Computed values

Calculations on the (110) facet of zincblende ZnTe (10.7 Å slab) with HSE06@PBE yield an ionization potential (IP) of 5.6 eV. When the (110) surface of ZnTe (F-43m) is measured, the ionisation energy is 5.76 eV ((110) face).
With PBEsol, we obtain for the (112̄0) facet of ScInO₃ (R3c) (5.4 Å slab) an ionization potential (IP) of 6.6 eV.
With r2SCAN, we obtain for the (110) facet of zincblende AlAs (F4̄3m) (12.2 Å slab) an ionization potential (IP) of 5.6 eV. Measurements on AlAs (F-43m) find an ionisation energy of 6 eV.
Calculations on a nanosheet of BiInI₂Br₄ (P1) (thickness of 3 layers) with LDA yield an ionization potential (IP) of 6.5 eV.